Calculated properties

Calculations on CdMnSeTe [Cm] with DFT (PBEsol) yield a largest spin moment on one atom of 3.945 μB.

Calculations on Sc2InN3 [P-3m1] ((0001) biaxial strain ε = +3% (a {111} plane of the underlying cubic structure)) with HSE06 hybrid DFT yield a calculated widest gap near the Fermi level of 2.191 eV and a calculated gap between filled and empty levels of 2.191 eV.

As measured, undoped SiC (2H, P63mc) has a band gap of 3.33 eV. With PW91, we obtain for As_C in wurtzite SiC (substitution level 1/18) a calculated widest gap near the Fermi level of 2.065 eV and a calculated gap between filled and empty levels of 0.000 eV.

Measurements on TiO2 (rutile, P42/mnm) find a mean surface energy of 2.2 J/m² (calorimetry). Calculations on rutile TiO2(110) (film 12.9 angstroms in thickness) with DFT-LDA yield a surface energy of 0.77 J/m2.

With HSE06 hybrid DFT, we obtain for HfGe5N8 [I-4] a calculated widest gap near the Fermi level of 2.881 eV and a calculated gap between filled and empty levels of 2.881 eV.

With r2SCAN meta-GGA, we obtain for WMoSi4(100) [Cmmm] (film 9.0 angstroms in thickness) a density of states within about 0.2 eV of the Fermi level of 0.421 states/eV per atom.

With DFT-LDA, we obtain for Ga2AlP3(11-20) [P3m1] (film 3.9 angstroms in thickness) (remark: doubtful: it includes the strain energy of another functional's geometry) a surface energy of 0.86 J/m2.

With DFT (PBE), we obtain for Cl substituting for Se in Pd2Te2SeS [Pm] (1 in 4) a density of states within about 0.4 eV of the Fermi level of 0.450 states/eV per atom.

With RPBE, we obtain for zircon-type ScPO4(110) [I41/amd] (film 9.3 angstroms in thickness) (remark: doubtful: it includes the strain energy of another functional's geometry) a surface energy of 0.61 J/m2.

Calculations on Ge3SSeTe(010) [Cm] (film 10.0 angstroms in thickness) with PW91 yield a surface energy of 0.22 J/m2.

As measured, CaTiO3 (Pnma) has a volume of 11.18 Å³/atom (diffraction). With r2SCAN meta-GGA, we obtain for cubic CaTiO3 a volume of 11.4 Å³/atom.

Calculations on a freestanding sheet of Sb2S3 [R-3m] (1-layer-thick film) with PBE+D3(BJ) yield a mean distance to the nearest neighbour of 2.703 Å, a height between the outermost atoms of 6.511 Å and a lattice constant a of 3.865 Å.

Calculations on Li3AgPd2H4 [Amm2] with DFT (PBEsol) yield a density of states within about 0.4 eV of the Fermi level of 0.109 states/eV per atom.

Calculations on InAlNSb(11-20) [R3m] (film 5.9 angstroms in thickness) with PBE+D3(BJ) (remark: doubtful) yield a work function of 4.75 eV.

Calculations on Li2AuGa(110) [F-43m] (film 10.9 angstroms in thickness) with r2SCAN+SOC (remark: doubtful: it includes the strain energy of another functional's geometry) yield a surface energy of 0.90 J/m2.

With PET-OMAD-S (machine-learned potential), we obtain for the (11-20) surface of Pb4SnSe5 [R-3m] (8.7 Å film) a surface energy of 0.32 J/m2.